Calculated properties

## intermetallic FeSn₂ [Fddd, #70]
DFT-r2SCAN results
shear modulus μ: 37 GPa
modulus of elasticity in tension: 95 GPa

## protactinium arsenide (PaAs) [Fm-3m, #225], (100) surface
DFT-r2SCAN results
surface energy γ: 1.1 J m⁻²

## NaLuO2 [R-3m], (0001) surface
r²SCAN+rVV10 results
surface energy γ: 1.1 J m⁻²

## VTeSe [R3m]
r²SCAN+rVV10 results
ΔHf: -0.6 eV per atom

## B2 TiOs, neutral osmium vacancy defect (VOs), μ_Os at the Os-rich limit
DFT-r2SCAN results
formation energy E_f: 2.8 eV

## yttrium zirconium nitride (Y₂Zr₂N₃) [C2/m, #12]
DFT-r2SCAN results
ΔHf: -1.7 eV per atom

## intermetallic TiMnPt₂ [I4/mmm, #139]
DFT-r2SCAN results
mean atomic volume: 15 A^3/atom

## KInTe2 [I4/mcm]
r²SCANh results
mean atomic volume: 35 A^3/atom
observed: volume = 33.78 Å³/atom (296 K, diffraction)

## magnesium zirconium oxide (MgZrO₃) [R3c, #161]
DFT-r2SCAN results
self-trapped hole (STH) level above Ev: 2.06 eV
self-trapping energy for holes: 0.79 eV
energy level above the VBM of a hole self-trapped on O: 2.06 eV

## orthorhombic GeS, scheme: MBD-FI, parts: layers
the tool for HSE06 with many-body dispersion results
exfoliation energy (HSE06, no vdW correction): 8.1 meV/Å^2

## B19 WIr [Pmma], (001) surface
DFT-r2SCAN results
work function Φ: 5.1 eV

## manganese iron silicide (Mn₂FeSi) [F-43m, #216], (110) surface
RPBE results
remark: on (110), next to Fe and Mn
dissociative chemisorption energy of NH₃ with fragments on neighbouring sites at the RPBE level: -0.48 eV

## Ti6C2N [P42/mnm], (210) surface
DFT-r2SCAN results
surface energy γ: 2.4 J m⁻²

## Heusler Pd₂HfAl [Fm-3m, #225], (111) surface
DFT-r2SCAN results
work function Φ: 4.7 eV

## Mg2In [P-62m]
DFT-r2SCAN results
mean atomic volume: 23 A^3/atom

## ordered Mg₀.₈Cd₀.₂Se [P3m1, #156], silver on the cadmium site (AgCd)
r²SCAN+rVV10, against HSE06's band edges results
acceptor level above the VBM: 1.01 eV
deepest defect level measured from the nearest band edge: 1.01 eV
defect luminescence band maximum: 1.29 eV
defect capture barrier Eb (classical): 1.35 eV

## intermetallic YMn₈Fe₄ [Cm, #8], (010) surface
DFT-r2SCAN results
work function Φ: 3.8 eV

## Na2Mg5(PO4)4 [P-1]
DFT-HSE06 results
calculated energy gap: 7.0 eV

## intermetallic ThRh₃Zn₂ [P-3m1, #164]
DFT-r2SCAN results
calculated energy gap: 0.0 eV

## intermetallic Mg₂Ag₆Ga₃ [P-1, #2], (1-22) surface
DFT-r2SCAN results
remark: perhaps lowered by a distortion
surface energy γ: 0.8 J m⁻²

## Ca5Si2N6 [C2/m]
DD-r²SCANH results
calculated energy gap: 4.4 eV

## GdNiZn [P-62m], (11-21) surface
RPBE results
ΔE_H (RPBE): -0.55 eV

## Zn4Se3S [P-43m], interstitial Co
the study of a defect in DD-RSH-CAM (with r²SCAN's lattice and size correction) results
deepest defect level from the nearest band edge (DD-RSH-CAM): 1.53 eV

## lanthanum nickel silicide (LaNi₂Si) [R-3m, #166], (0001) surface, spin polarization neglected
DFT-r2SCAN results
work function Φ: 1.8 eV